Calculated properties

Within optB88-vdW, Mn₂AsBr [No. 156] is found to have a DOS at EF of 0.349 states/eV per atom, a Fermi-surface average of vF of 1.276 10⁵ m/s and a highest spin moment of any atom of 3.666 μ_B. Within rigid-ion Morse (force field), ordered ZnSn₀.₅Si₀.₅O₃ [No. 146] is found to have a minimum optical phonon frequency ω_min at the Γ point (imaginary modes negative) of 139.2 cm-1. Within PBEsol, cristobalite-type BPO4 [I-4] (-0.8% biaxial strain in the (001) plane) is found to have a minimum optical phonon frequency ω_min at the Γ point (imaginary modes negative) of 227.3 cm-1, a mean high-frequency relative permittivity of 2.649, a n∞ (orientational average) of 1.628 and a refractive index difference ne − no of 0.010. In the lab, unstrained BPO4 (I-4) shows a size of the birefringence of 0.0056 (at 589 nm). In the lab, unstrained BPO4 (high-cristobalite type, I-4) shows a refractive index of 1.597 (at 589 nm, mean index). In the lab, unstrained BPO4 (tetragonal I-4) shows an electronic permittivity of 2.7 (single crystal, in the basal plane, 300 K, FTIR reflectivity). Within optB88-vdW, chromium iron ruthenium nitride (Cr₂FeRuN) [No. 123] is found to have a DOS within ~0.2 eV of EF of 1.199 states/eV per atom. ThGeSe [No. 139] (+1.2% uniaxial strain along [100]) was studied in SCAN (remark: doubtful), where its DOS within ~0.2 eV of EF equals 0.145 states/eV per atom. Within LDA, MnRu₂Al intermetallic [No. 139] (on the lattice of MnFe2Al) is found to have a DOS within ~0.4 eV of EF of 0.358 states/eV per atom and a highest spin moment of any atom of 1.949 μ_B. Sc₂Se₂Te [No. 119] was studied in RPBE, where its average volume per atom equals 30.3 Å3/atom. half-Heusler FeTaSb (+3% uniaxial strain along [110], other dimensions held) was studied in PBE, where its calculated Eg^dir equals 1.392 eV. CaYAl₈ intermetallic [No. 65] (-1.2% uniaxial strain along [010]) was studied in PBE, where its maximum distance from Y to its first-shell neighbors equals 3.536 angstrom and its average strain perpendicular to the loading direction equals 0.577 %. Within LDA, AlBN₂ [No. 160] is found to have an average volume per atom of 8.0 Å3/atom. ScAlN2 [P4/mmm] (+2% biaxial strain in the (110) plane, other dimensions held) was studied in r2SCANh, where its calculated Eg^dir equals 1.888 eV. titanium vanadium molybdenum nitride (TiVMoN₃) [No. 156] was studied in PET-OMat-S (machine-learned potential), where its average volume per atom equals 9.5 Å3/atom. B2 FeRh [Pm-3m] was studied in r2SCAN, where its Debye temperature from elastic constants equals 409.9 K. Ba3Zr2SnO9 [P4/mmm] was studied in PBEsol, where its average volume per atom equals 14.4 Å3/atom. zirconium molybdenum carbide (ZrMoC₂) [No. 166] was studied in PBE, where its DOS within ~0.2 eV of EF equals 0.325 states/eV per atom and its Fermi-surface average of vF equals 4.921 10⁵ m/s. cadmium arsenide (CdAs₂) [No. 98] (+2% biaxial strain in the (001) plane) was studied in CHGNet 0.3.0 (machine-learned potential), where its minimum optical phonon frequency ω_min at the Γ point (imaginary modes negative) equals 37.42 cm-1.